DFT results

[r2SCAN + SOC] AsSe2 (C2/m) (remark: The undoped crystal's own electrons and holes change the coefficient by 10 μV/K or more up to 10¹⁹ per cm³ at 900 K, and the second set's often at heavier doping and lower temperature too. Those values hang on the gap, and on giving electrons and holes the same relaxation time. r2SCAN usually makes a gap too narrow. HSE06 gives these bands a gap of 1.08 eV): undoped carriers of each sign (600 K) = 5.7e+16 per cm³, undoped carriers of each sign (900 K) = 1.3e+18 per cm³
[r2SCAN] MgSbAsO6 (P-31c), at 300 K: frequency below which heat is carried (50%) = 93 cm-1, frequency below which heat is carried (90%) = 220 cm-1
[r2SCAN] CuS2 (Pnnm): plasma energy = 5.0 eV, root mean square Fermi speed = 0.61 ×10⁶ m/s, states of both spins at Fermi level = 0.42 per eV per atom, electron phonon coupling lambda = 0.42, transport electron phonon coupling = 0.47, phonon energy below which half of the transport coupling lies = 17 meV; vs experiment: CuS2 (Pa-3): electron–phonon coupling constant 0.47 (by McMillan's formula, from Tc and the Debye temperature)
[r2SCAN] BaGaSn (P63/mmc), Ba 3d core level, reference: barium, in space group 229: binding energy from the Fermi level = 779.94 eV, binding energy shift = -0.56 eV, initial state part of the shift = -0.93 eV, screening part of the shift = 0.37 eV
[HSE06] BaB2S4 (Cc, no. 9): electronic permittivity = 4.38, refractive index = 2.09, birefringence = 0.153, reflectance below the gap = 0.125, electronic polarisability = 19.2 Å³ per formula unit
[r2SCAN+rVV10] cadmium polonide (F-43m, no. 216) (remark: without LO-TO splitting): top optical phonon = 124 cm-1
[PBEsol + SOC] Ta3C2 (R-3m, no. 166): resistivity rise at 300 K = 0.43 % per K, resistivity at 77 K = 1.7 μΩ cm, resistivity of 8nm wire along best of three axes at 300 K = 21 μΩ cm, current weighted mean free path at 300 K = 9.8 nm, Drude lifetime at 300 K = 14 fs, electronic thermal conductivity by Wiedemann Franz at 300 K = 52 W/(m K)
[r2SCAN+rVV10 and r2SCAN] BiAgSeS (P6_3mc, no. 186): mean longitudinal polar phonon = 21 meV
[r2SCAN] HfBaN2 (P4/nmm, no. 129), T/K = 300: lattice thermal conductivity (a) = 7.6 W/(m K), lattice thermal conductivity (b) = 7.6 W/(m K), lattice thermal conductivity (c) = 4.2 W/(m K)
[r2SCAN+rVV10] RhMnSe2 (Pmm2, no. 25), T/K = 300 (remark: metallic, and in good metals electrons carry most of the heat; the lattice part leaves out scattering by electrons, so may be too high): lattice thermal conductivity (a) = 3.5 W/(m K), lattice thermal conductivity (b) = 2.6 W/(m K), lattice thermal conductivity (c) = 1.1 W/(m K)
[r2SCAN+U+rVV10] CrI3 (C2/m), at 600 K: median free path (heat carriers) = 13 nm, median speed (heat carriers) = 1.5 km/s, median lifetime (heat carriers) = 7.9 ps
[r2SCAN] La2ScRhO6 (P21/c), at 300 K: frequency below which heat is carried in 100 nm grains (50%) = 66 cm-1, frequency below which heat is carried in 100 nm grains (90%) = 200 cm-1
[r2SCAN+U] cobalt manganite (I4_1/amd, no. 141), T/K = 600: cubic forces at classical thermal displacements percent of harmonic = 24, four phonon percent of heat carrying phonons scattering = 10, tunnelling percent of conductivity = 7
[r2SCAN] Zn2BaSi2O7 (Cmcm, no. 63): spontaneous polarisation = 0.0 μC/cm²
[r2SCAN + SOC] ZrBi2SrO6 (R3, no. 146), free holes (remark: The holes are so heavy that they may hop rather than move in bands, which the calculation assumes): Seebeck coefficient at 300 K (doping 1e+18 per cm³) = 768 μV/K, Seebeck coefficient at 300 K (doping 1e+19 per cm³) = 569 μV/K, Seebeck coefficient at 300 K (doping 1e+20 per cm³) = 371 μV/K, Seebeck coefficient at 300 K (doping 1e+21 per cm³) = 171 μV/K
[r2SCAN] Li3AuO3 (P42/mnm): rms displacement along one axis at 0 K (Li) = 0.085 Å, rms displacement along one axis at 0 K (Au) = 0.031 Å, rms displacement along one axis at 0 K (O) = 0.056 Å
[HSE06 + SOC] LiGaBr4 (P21/c), electrons: Seebeck coefficient at 300 K (doping 1e+18 per cm³) = -411 μV/K, Seebeck coefficient at 300 K (doping 1e+19 per cm³) = -220 μV/K, Seebeck coefficient at 300 K (doping 1e+20 per cm³) = -73 μV/K, Seebeck coefficient at 300 K (doping 1e+21 per cm³) = -35 μV/K
[r2SCAN] Ru2VGa (Fm-3m): rms displacement along one axis at 0 K (Ru) = 0.031 Å, rms displacement along one axis at 0 K (V) = 0.040 Å, rms displacement along one axis at 0 K (Ga) = 0.036 Å
[r2SCAN] RhAsS (Pca2_1, no. 29): electronic permittivity = 16.3, ionic permittivity = 3.29, refractive index = 4.04, birefringence = 0.046, reflectance below the gap = 0.364, electronic polarisability = 9.78 Å³ per formula unit
[HSE06 + SOC] SnZrS3 (Pnma, no. 62): undoped conductivity over relaxation time (a, 900 K) = 0.00046 ×10¹⁸ per Ω m s, undoped conductivity over relaxation time (b, 900 K) = 0.0017 ×10¹⁸ per Ω m s, undoped conductivity over relaxation time (c, 900 K) = 0.00031 ×10¹⁸ per Ω m s
[r2SCAN] ZnBeSi2As4 (I-4, no. 82), T/K = 300: frequency below which heat is carried in 100 nm grains (50%) = 81 cm-1, frequency below which heat is carried in 100 nm grains (90%) = 171 cm-1
[r2SCAN] μ-Co7Nb6, T/K = 300 (remark: metallic, and in good metals electrons carry most of the heat; the lattice part leaves out scattering by electrons, so may be too high): lattice thermal conductivity = 11 W/(m K), isotopically pure lattice thermal conductivity = 11 W/(m K), lattice thermal conductivity in 100 nm grains = 7.2 W/(m K), lattice thermal diffusivity = 3.9 mm²/s, isochoric heat capacity = 2.80 MJ/(m³ K), heat capacity weighted anharmonic linewidth percent of frequency = 0.50
[r2SCAN+rVV10] K3SbS3 (P213): highest phonon frequency = 346 cm-1, highest longitudinal phonon frequency at gamma = 346 cm-1, mean phonon frequency = 148 cm-1, Debye temperature of the mean phonon frequency = 284 K, widest phonon gap = 77 cm-1, zero point energy = 27.5 meV/atom
[r2SCAN + SOC] Ir5Sc2SiB2 (P4/mbm, no. 127) (remark: The undoped crystal's own electrons and holes change the coefficient by 10 μV/K or more up to 10²¹ per cm³ at 300 K, up to 10²¹ at 600 K and up to 10²¹ at 900 K, and the second set's often at heavier doping and lower temperature too. Those values, of which some even have their sign reversed, hang on the overlap, and on giving electrons and holes the same relaxation time. r2SCAN can close a real gap. HSE06 gives these bands no gap): undoped Seebeck coefficient (a, 300 K) = -8 μV/K, undoped Seebeck coefficient (a, 600 K) = -18 μV/K, undoped Seebeck coefficient (a, 900 K) = -27 μV/K, undoped Seebeck coefficient (c, 300 K) = -23 μV/K, undoped Seebeck coefficient (c, 600 K) = -44 μV/K, undoped Seebeck coefficient (c, 900 K) = -60 μV/K
[r2SCAN + SOC] Ca2SrBa3Te6 (C2/m, no. 12), electrons as charge carriers: Seebeck coefficient at 600 K (doping 1e+18 per cm³) = -578 μV/K, Seebeck coefficient at 600 K (doping 1e+19 per cm³) = -380 μV/K, Seebeck coefficient at 600 K (doping 1e+20 per cm³) = -192 μV/K, Seebeck coefficient at 600 K (doping 1e+21 per cm³) = -57 μV/K
[r2SCAN] ordered BeGeAs0.5P1.5 (C2, no. 5) (remark: signs depend on the cell's orientation): piezoelectric strain coefficient (d14) = 0.9 pC/N, piezoelectric strain coefficient (d16) = -1.4 pC/N, piezoelectric strain coefficient (d21) = -0.8 pC/N, piezoelectric strain coefficient (d22) = 0.0 pC/N, piezoelectric strain coefficient (d23) = 0.5 pC/N, piezoelectric strain coefficient (d25) = 1.2 pC/N
[r2SCAN] InSb4F13 (I-4) (remark: without LO-TO splitting): top optical phonon = 575 cm-1
[r2SCAN] RuBiTe (P2_1/c, no. 14), T/K = 300: frequency below which heat is carried (50%) = 46 cm-1, frequency below which heat is carried (90%) = 91 cm-1
[r2SCAN+rVV10] SrBi2Se4 (R-3m): isochoric specific heat at 298 K = 0.207 J/(g K)
[r2SCAN] Ni2HoSi2 (I4/mmm, no. 139): plasma energy (a) = 4.7 eV, plasma energy (c) = 6.0 eV
[r2SCAN+rVV10] GaGeSb (P-3m1), at 600 K (remark: metallic, and in good metals electrons carry most of the heat; the lattice part leaves out scattering by electrons, so may be too high): lattice thermal conductivity (a) = 11 W/(m K), lattice thermal conductivity (b) = 11 W/(m K), lattice thermal conductivity (c) = 9.5 W/(m K)
[r2SCAN] silver hexacyanoferrate(III) (P-31m, no. 162): mean on site force constant (Ag) = 133 N/m, mean on site force constant (Fe) = 518 N/m, mean on site force constant (C) = 721 N/m, mean on site force constant (N) = 678 N/m